Te2P2O9 (Cc), +1% uniaxial strain along [100] by GGA-PBEsol -> V/N 13.3 Å3/atom [expt.: unstrained Te2P2O9 (Cc): volume 13.21 Å³/atom (298 K, diffraction)]
BaCaFeH6 (F-43m) by GGA-PBEsol -> V/N 11.4 Å3/atom